First-principles data

1. t-BaF₄Sn, nanosheet, 2-layer stack: LDA computed minimum direct energy gap 3.472 eV
2. GaAs, (10-10) film, about 10 Å thick, with P for the outermost As: HSE06@PBE computed minimum direct energy gap 1.815 eV
3. (100) Cd₂Se₃Zn surface (space group I-4m2), 8.5 Å thick film: HSE06@PBE computed minimum direct energy gap 2.195 eV [measured: bulk Cd2Se3Zn (alloy, P63mc): band gap = 1.99 eV (295 K, photoluminescence)]
4. 1T-HfS2 (space group P-3m1), sheet, 4 layers: MS2 computed minimum direct energy gap 2.092 eV